Simulation summary

CrRhCd₃O₆ (R-3c) was studied in PBE+U, where its magnetic moment equals 0.00 μB per atom.
TaVO4 (Pmn21) was studied in r2SCAN, where its magnetic moment equals 0.33 μB per atom.
Within LDA, Sr2TiMoO6 (I4/m) is found to have a magnetic moment of 0.00 μB per atom.
Within PBE, FeCoNa₂O₄ (P-3m1) is found to have a magnetic moment of 0.61 μB per atom.
Within PBEsol, iron digermanide (Fmmm) ((110)-plane biaxial strain: +1%) is found to have a magnetic moment of 0.00 μB per atom.
In experiments on unstrained Fe0.5Pt0.5 (alloy, Fm-3m), the saturation moment per atom is 1.48 μB (4.2 K, magnetization). Within AM05, FePt (P4/mmm) (lattice fixed to that of MnFe) is found to have a magnetic moment of 0.00 μB per atom.
Within rSCAN, nickel monosilicide (Cmmm) (lattice fixed to that of TiSi) is found to have a magnetic moment of 0.00 μB per atom.
Within PBE, V₄LuP₂ (P4₂/mnm) is found to have a magnetic moment of 0.00 μB per atom.